First-principles data

Nb2W3C2N3 [P-6m2, #187], ε_biax = +1% in the (0001) plane
functional: r2SCAN
volume: 10.8 Å³ per atom

CdBr2, sheet
functional: PBE
mean distance to the nearest neighbour: 2.825 Å
height between the outermost atoms: 3.138 Å
lattice constant a: 4.068 Å
mean distance from the Cd site to its 6 nearest neighbours: 2.825 Å

Ti2Mo2CN [I-4m2, #119], ε_biax = +2.4% in the (100) plane
functional: PW91
density of states within about 0.2 eV of the Fermi level: 0.798 states/eV per atom

Sn4Se3S [Pm-3m, #221]
functional: MACE-MPA-0 (machine-learned potential)
shear modulus (Hill average): 20.05 GPa
Young's modulus (Hill average): 53.09 GPa
elastic constant C11: 112.7 GPa
elastic constant C12: 18.93 GPa
elastic constant C44: 10.41 GPa
Poisson's ratio (Hill average): 0.324

skutterudite RhSb3, ε_biax = +1.2% in the (001) plane
functional: revTPSS
volume: 25.2 Å³ per atom
experiment: unstrained RhSb3 (Im-3): volume = 24.59 Å³/atom (diffraction)

MgCdZn2O4 [Amm2, #38], ε_biax = +1.2% in the (001) plane
functional: MS2
mean electron effective mass: 0.18 electron masses

SrMnO3 [Pm-3m], at 4.5 GPa
functional: PBEsol
net magnetic moment: 0.60 μB per atom

FePtNi2 [Pmm2, #25], -0.75% uniaxial deformation along [100]
functional: PBEsol
density of states within about 0.4 eV of the Fermi level: 0.942 states/eV per atom
spin polarisation near the Fermi level: -52.89 %
largest spin moment on one atom: 3.024 μB
energy relative to the unstrained cell: 0.416 meV/atom
uniaxial stress, positive in tension: -1.451 GPa

Co7Ni [Pmm2, #25], +1.5% biaxial strain in (001), no Poisson relaxation
functional: PBEsol
calculated band gap: 0.00 eV

Al2CS [P3m1, #156], ε_biax = -0.8% in the (11-20) plane
functional: MACE-MPA-0 (machine-learned potential)
energy relative to the unstrained cell: 1.304 meV/atom
mean in-plane stress, positive in tension: -1.670 GPa

CsKI2 [P-3m1]
functional: r2SCAN
hole mass (harmonic mean over directions): 1.217 m_e

CuTlO2 [P6_3/mmc, #194]
functional: PW91
formation energy: -0.56 eV per atom

Tl2LiInCl6 [P4/mmm, #123]
functional: HSE06@PBE
calculated band gap: 2.63 eV

Hf5NbN6 [P2/m]
functional: r2SCAN
volume: 11.4 Å³ per atom

In4GaSb5 [Imm2], +2.4% uniaxial strain along [001]
functional: PET-OMAD-S (machine-learned potential)
volume: 33.5 Å³ per atom

VSbO2F2 [C2/c, #15]
functional: r2SCAN
net magnetic moment: 0.00 μB per atom